We ran r2SCAN meta-GGA on Mn2CoNi9 (P4/mmm) and found that its lattice constant a is 3.530 Å, its c is 10.62 Å, its mass per unit volume is 8.745 g cm⁻³ and its ⟨d$_{NN}$⟩ is 2.477 Å. We ran TM on ZnAl$_{2}$B$_{6}$ (P6$_{3}$/mmc) and found that its computed band gap is 0.00 eV. When ZnTaNi2 (P4/mmm) is calculated with r2SCAN+rVV10, the volume per atom is 12.7 Å³ per atom. When CsIBr$_{6}$ (R-3) is calculated with DFT (PBEsol) (remark: doubtful), the average electron effective mass is 0.70 m_0. When In$_{2}$Al$_{4}$N$_{5}$As (P3m1) is calculated with PET-OMat-S (machine-learned potential), the bulk modulus B$_{0}$ is 129 GPa. We ran DFT (PBEsol) on Li$_{3}$Y$_{3}$Pd$_{2}$PtSi$_{3}$ (Cm) (Imm2-type ordering) and found that its volume per atom is 16.2 Å³ per atom. When AuScO$_{2}$ (R-3m) is calculated with r2SCAN meta-GGA, the ΔE$_{f}$ is -2.44 eV/atom. When CaLaGaPb (Amm2) is calculated with vdW-DF3-opt1, the volume per atom is 29.1 Å³ per atom. We ran HSE06 hybrid DFT on Ir7Fe2 (P-31m) (remark: not the ground state) and found that its computed band gap is 0.00 eV. We ran rev-vdW-DF2 on ScGa$_{2}$BN$_{4}$ (R3m) and found that its hole effective mass m$_{h}$* harmonically averaged over directions is 0.652 m_0. We ran PET-MAD-S 1.6 (machine-learned potential) on Ag$_{3}$InGa$_{2}$Se$_{6}$ (I-4) and found that its ΔE$_{f}$ is -0.54 eV/atom. When IrAg2Cu2Al5 (Cm) is calculated with r2SCAN meta-GGA, the ⟨d⟩ from the Ir site to its 11 NNs is 2.663 Å. We ran DFT (PBEsol) on ordered SrCd$_{1.5}$Zn$_{0.5}$Ga$_{2}$ (P-4m2) (remark: doubtful) and found that its DOS near E$_{F}$ (about ±0.2 eV) is 0.344 states/eV per atom. We ran rVV10 on C$_{28}$H$_{22}$O$_{2}$S$_{4}$ (P2$_{1}$/c) (at p = 2 GPa) and found that its volume per atom is 9.5 Å³ per atom. As measured, C28H22O2S4 (P21/c) at ambient pressure has a volume of 10.96 Å³/atom (173 K, diffraction). We ran MS-B86bl on ordered In$_{0.5}$Al$_{0.25}$Ga$_{0.25}$S (P1) and found that its computed band gap is 0.79 eV. We ran vdW-DF2 on MnRh2S4 (Fd-3m) and found that its bulk modulus B$_{0}$ is 79 GPa. We ran r2SCAN meta-GGA on CrIn (Fd-3m) and found that its DOS near E$_{F}$ (about ±0.2 eV) is 0.464 states/eV per atom and its Fermi-surface average of v$_{F}$ is 6.590 10⁵ m/s. We ran r2SCAN meta-GGA on Ti$_{3}$NP (I4/mcm) and found that its volume per atom is 13.1 Å³ per atom. When C2H6N10S2 (P-1) (+0.5% biaxial strain in the (001) plane) is calculated with HSE06+D3, the computed band gap is 3.43 eV. We ran optB88-vdW on Ca$_{2}$NiN$_{2}$ (C2/m) (uniaxial strain ε = +0.5% along [010]) and found that its DOS near E$_{F}$ (about ±0.2 eV) is 0.380 states/eV per atom. We ran SOGGA on Y$_{3}$IrAl$_{3}$SnGe (P-6) and found that its DOS near E$_{F}$ (about ±0.2 eV) is 0.265 states/eV per atom. We ran r2SCAN meta-GGA on Ga5C3N (P63mc) (on the lattice of Al5C3N) and found that its ⟨d$_{NN}$⟩ is 1.921 Å. We ran r2SCAN meta-GGA on BaSbAs$_{2}$ (C2/m) (at p = 2 GPa) and found that its longest As–neighbour distance in the first coordination sphere is 2.636 Å and its ΔV/V$_{0}$ is -4.899 %. When W$_{2}$Sn$_{3}$S$_{3}$Se$_{7}$ (P3m1) is calculated with MS-B86bl (remark: doubtful: it includes the strain energy of another functional's geometry), the ΔE$_{f}$ is -0.16 eV/atom. We ran SevenNet-l3i5 (machine-learned potential) on Nb$_{2}$WCo$_{5}$Ni$_{4}$ (Pmm2) and found that its softest optical mode frequency at q = 0 (negative if unstable) is 70.97 cm^-1. We ran r2SCAN meta-GGA on Li5MnPt6 (Immm) (on the lattice of Mg5MnPt6) and found that its net magnetic moment μ is 0.37 μB/atom. We ran r2SCAN meta-GGA on SrLuAgSSe$_{2}$ (Cmcm) and found that its ΔE$_{f}$ is -1.74 eV/atom. We ran DFT (PBEsol) on CsK$_{2}$AsO$_{4}$ (I-42m) (uniaxial strain ε = -1% along [110]) (remark: doubtful) and found that its hole effective mass m$_{h}$* harmonically averaged over directions is 3.215 m_0. We ran WC on LaSr$_{3}$Pd (I4mm) and found that its ΔE$_{f}$ is -0.19 eV/atom. We ran MS0 on Zr2TiSnS8 (P-3m1) and found that its computed minimum direct band gap is 0.873 eV. When Ba$_{3}$TiO$_{5}$ (P-43m) is calculated with DFT (PBEsol), the ΔE$_{f}$ is -2.96 eV/atom. We ran r2SCAN meta-GGA on BaAl$_{2}$TiO$_{6}$ (R-3) (in the BaAl$_{2}$HfO$_{6}$ lattice) and found that its ⟨d$_{NN}$⟩ is 1.998 Å and its ⟨d⟩ from the Ti site to its 6 NNs is 1.997 Å.